crystal & symmetry & system & lab value & theory & remark & highest phonon wavenumber at q = 0 (without LO–TO splitting) [1/cm] \\
\hline
tetragonal ordered Mg$_{0.2}$Cd$_{0.8}$O & I4/m, no. 87 & - & - & SevenNet-0 (machine-learned potential) & without LO-TO splitting & 405 \\
Ir4P4Te3S & R3 & - & - & HSE06 & without LO-TO splitting & 417 \\
orthorhombic ordered Sr$_{0.5}$Ca$_{0.5}$Fe$_{2}$Ge$_{2}$ & Cmmm, no. 65 & - & - & r²SCAN & without LO-TO splitting & 269 \\
AuCd-type MoIr & - & -1% equibiaxial strain in (001) & - & MACE-MPA-0 (machine-learned potential) & without LO-TO splitting & 207 \\
tetragonal Zr$_{3}$Sc$_{3}$Ru$_{2}$Pd$_{4}$ & I4/mmm, no. 139 & - & - & MACE-MPA-0 (machine-learned potential) & without LO-TO splitting & 229 \\
orthorhombic InSb & Cmcm, no. 63 & - & InSb (zinc blende, F-43m): highest zone-centre phonon = 180 cm⁻¹ (Raman spectroscopy) & r²SCAN & doubtful: the k-mesh, or the interpolation on it, may be too coarse; without LO-TO splitting & 160 \\
defect chalcopyrite HgAl$_{2}$Te$_{4}$ & - & - & - & PET-OMAD-S (machine-learned potential) & without LO-TO splitting & 331 \\
tetragonal Na$_{2}$MgSnSe$_{4}$ & I$\bar{4}$, no. 82 & at 1 GPa & - & r²SCAN & without LO-TO splitting & 314 \\
rhombohedral ordered PbCdS$_{1.5}$Se$_{0.5}$ & R$\bar{3}$m, no. 166 & under +2.4% shear between [1$\bar{1}$00] and [0001] & - & PBEsol & without LO-TO splitting & 244 \\
InAl2PAs2 & I-4m2 & -3% uniaxial strain along [110] & - & PBEsol & without LO-TO splitting & 403 \\
orthorhombic CsRbPdF$_{4}$ & Pmmm, no. 47 & - & - & r²SCAN & without LO-TO splitting & 514 \\
tetragonal K$_{2}$CdSnS$_{4}$ & I$\bar{4}$2m, no. 121 & +1.5% biaxial strain in (110), no Poisson relaxation & - & r²SCAN & without LO-TO splitting & 350 \\